## BaSrMgS2I2 in Cmcm
r2SCAN meta-GGA results
calculated band gap: 2.77 eV

## GaIn$_4$P$_4$Sb in Imm2
HSEsol results
calculated band gap: 0.67 eV

## O$_9$Pb$_3$TaZr$_2$ in P$\bar{3}$m1
DFT (PBEsol) results
calculated band gap: 0.00 eV

## LuZrSbO6 in P312
r2SCAN meta-GGA results
calculated band gap: 3.74 eV

## BaSb$_2$Ti in Cmcm, lattice fixed to that of BaTiBi$_2$
DFT (PBEsol) results
calculated band gap: 0.00 eV

## FeIr$_2$W in P4/mmm, lattice fixed to that of NbFeIr$_2$
HSE06 hybrid DFT results
calculated band gap: 0.00 eV

## AsSe$_2$ in R$\bar{3}$m, lattice fixed to that of SbSe$_2$
HSE12s results
calculated band gap: 0.00 eV

## Heusler Co2MnGa in Fm-3m, -2.4% uniaxial strain along [110]
DFT (PBEsol) results
calculated band gap: 0.00 eV
expt.: unstrained Co2MnGa (Fm-3m): band gap 0 eV (a metal, no gap)

## AlClSe in Pmmn, at 0.5 GPa
HSE06+D3 results
remark: doubtful: two programs disagree under rev-vdW-DF2
calculated band gap: 2.09 eV

## F$_5$LuNi in C2/c
WC results
calculated band gap: 1.10 eV

## C$_4$H$_{14}$Br$_2$CoN$_2$O$_6$ in P2$_1$/c, lattice fixed to that of C$_4$H$_{14}$Cl$_2$CoN$_2$O$_6$
HSE06 hybrid DFT results
calculated band gap: 4.72 eV

## AsIn$_6$P$_5$ in P31m, under +1.5% shear between [11$\bar{2}$0] and [1$\bar{1}$00]
r2SCAN meta-GGA results
calculated band gap: 0.89 eV

## Cu$_3$Pt in Pm$\bar{3}$m
DFT (PBEsol) results
calculated band gap: 0.00 eV
expt.: band gap 0 eV (ordered L1_2, metallic, no gap)

## Al$_2$Mg$_2$Tl in P2/m
HSEsol+SOC results
calculated band gap: 0.00 eV

## AlGeLiO$_6$Si in P2, under biaxial strain of +1% in the (010) plane, other dimensions fixed
evGW0@r2SCAN results
calculated band gap: 7.84 eV

## Au$_2$BiK$_4$P in Amm2, ε_[100] = -2%, uniaxial
DFT-LDA results
calculated band gap: 0.86 eV

## GaIn$_2$P$_3$ in Immm
HSE06 hybrid DFT results
calculated band gap: 0.00 eV

## Cu2AuTe6 in P-31m
HISS+SOC results
calculated band gap: 0.00 eV

## Hf4ZrAg5 in P4/mmm
HSE12s results
calculated band gap: 0.00 eV

## ZrS in P4/nmm, -2% uniaxial strain along [100]
HSE06 hybrid DFT results
calculated band gap: 0.00 eV
expt.: unstrained ZrS (NaCl type, Fm-3m): band gap 0 eV (a metal, no gap)

## TaPt3 in Pm-3m, -1% biaxial strain in the (110) plane
DFT (PBEsol) results
calculated band gap: 0.00 eV

## Ge$_2$Pb$_3$RuY$_3$ in P$\bar{6}$2m
HSE06 hybrid DFT results
calculated band gap: 0.00 eV

## Cu$_6$GaSb in Pmm2, at 5 GPa
DFT (PBEsol) results
calculated band gap: 0.00 eV

## As$_2$CV$_2$ in R$\bar{3}$m
rev-vdW-DF2 results
calculated band gap: 0.00 eV